TaW2Co12 (I4/m) by DFT-r2SCAN → density of states within about 0.4 eV of the Fermi level 0.844 states/eV per atom, spin polarisation near the Fermi level -57.17 %, largest spin moment on one atom 1.487 μB
SnZnCoRh (No. 216), Mn_Co, 25% Mn by PBEsol+DMFT → largest lasting moment of a d shell in the paramagnet 2.367 μB, largest instantaneous moment of a d shell 2.859 μB
Ge2BiSb3Te8 (No. 8), neutral Sb_i, 42-atom cell by DFT-r2SCAN → calculated gap between filled and empty levels 0.000 eV
Zn2Cd4S5Se (No. 156), neutral Va_Cd (site 2 of 4), 36-atom cell by DFT-r2SCAN → calculated gap between filled and empty levels 0.000 eV
CaHf5Al2N2 (P-1), far pair by DFT-HSE06 (remark: doubtful: it includes the strain energy of another functional's geometry) → interaction energy of the pair (negative for attraction) 0.134 eV
MoW2TaSe8 (No. 187), neutral Va_Se (site 1 of 4), 36-atom cell by r2SCAN-L → density of states within about 0.4 eV of the Fermi level 0.275 states/eV per atom
Pb3Sn2STe4 (R3m), (11-20) surface, 4.4 Å film by vdW-DF2 → calculated band gap 1.05 eV
AuAgY3La (No. 139) by DFT (LDA) → calculated band gap 0.00 eV
BiGaPt2Zr2 (No. 122), (110) facet, 11.2 Å film by r2SCAN+rVV10 → surface energy 1.92 J/m²
BaSi4O9 (P-6c2), Ni substituting for Si (6-fold site), 1 in 8 by DFT-PBEsol → substitution energy 7.24 eV
SnZrS3Se (No. 31) by PET-OMat-S+D3(BJ) (machine-learned potential) → bulk modulus 37 GPa
Ga4Al2P3Sb3 (P3m1), Pb substituting for Ga (site 2 of 4), 1 in 12 by DFT-r2SCAN (remark: doubtful) → substitution energy 1.84 eV
NbTiGe2Si2 (No. 5), (100) facet, 6.4 Å film by DFT-r2SCAN → surface energy 1.80 J/m²
rock-salt ZrC (No. 225) by optB88-vdW → density of states within about 0.4 eV of the Fermi level 0.157 states/eV per atom
Ni5Al3 (Cmmm), Pt substituting for Ni (next to 6 Al and 7 Ni), 1 in 20 by DFT-HSE06 → substitution energy -0.88 eV
GaAgAuSc (No. 216), (110) facet, 6.9 Å film by DFT-HSE06 (remark: doubtful: it includes the strain energy of another functional's geometry) → surface energy 1.07 J/m²
Mg2PN3 (No. 36), B_P, 1 in 6 by HLE16 → calculated widest gap near the Fermi level 3.805 eV, calculated gap between filled and empty levels 0.088 eV [experiment: undoped Mg2PN3 (Cmc21): band gap = 5.3 eV (powder, N K-edge X-ray emission and absorption spectroscopy)]
NiFeB (No. 62), O_B, 1 in 8 by OFR2 (remark: doubtful: it includes the strain energy of another functional's geometry) → substitution energy 0.74 eV
ordered YAs0.2Sb0.8 (No. 139), (100) facet, 6.4 Å film by DFT-r2SCAN → surface energy 1.24 J/m²
Ru2Co (P-6m2), (11-20) surface, 4.0 Å film by DFT-PBEsol → net magnetic moment 0.59 μB per atom
Sb6STe8 (No. 8), neutral Te_Sb (site 2 of 4), 30-atom cell, from the pure elements by PET-OMAD-S+D3(BJ) (machine-learned potential) → formation energy 0.50 eV
Al3CuNiPdZr3 (No. 174), neutral Pd_Al, 27-atom cell by DFT-HSE06 → density of states within about 0.4 eV of the Fermi level 0.538 states/eV per atom
AlPt2 (No. 62), Pd_Pt (site 2 of 2), 12.5% Pd by DFT-HSE06 → density of states within about 0.4 eV of the Fermi level 0.275 states/eV per atom
ZrGeO4 (No. 141), (110) facet, 11.9 Å film by r2SCAN+rVV10 → calculated band gap 4.34 eV
Pt3NiPd8 (No. 1) by DFT-HSE06 (remark: doubtful: it includes the strain energy of another functional's geometry) → formation energy -0.09 eV per atom
ordered Cd0.5Hg0.5S (No. 122), neutral Va_S, 32-atom cell, from the pure elements by vdW-DF2 (remark: doubtful: it includes the strain energy of another functional's geometry) → formation energy 0.76 eV
Ag2YLaO2 (No. 74) by DFT-r2SCAN → formation energy -2.19 eV per atom
Nb2Ru6B (Fm-3m), (111) surface, 9.1 Å film by HSE12 (remark: doubtful: it includes the strain energy of another functional's geometry) → surface energy 3.05 J/m²
Ga5Rh2Ba (No. 12) by PBEsol+DMFT → largest lasting moment of a d shell in the paramagnet 0.005 μB, largest instantaneous moment of a d shell 1.144 μB, mass enhancement of the quasiparticles 1.032
yuanjiangite (SnAu), Cr_Au, 1 in 16 by optB88-vdW → spin polarisation near the Fermi level -3.69 %, largest spin moment on one atom 3.745 μB
AgCN4H4 (No. 2) by DD-r2SCANH → calculated widest gap near the Fermi level 5.312 eV, calculated gap between filled and empty levels 5.312 eV
Pd4Te5S3 (P3m1), neutral Te vacancy (site 2 of 5), 36-atom cell by r2SCAN+rVV10 → density of states within about 0.4 eV of the Fermi level 0.397 states/eV per atom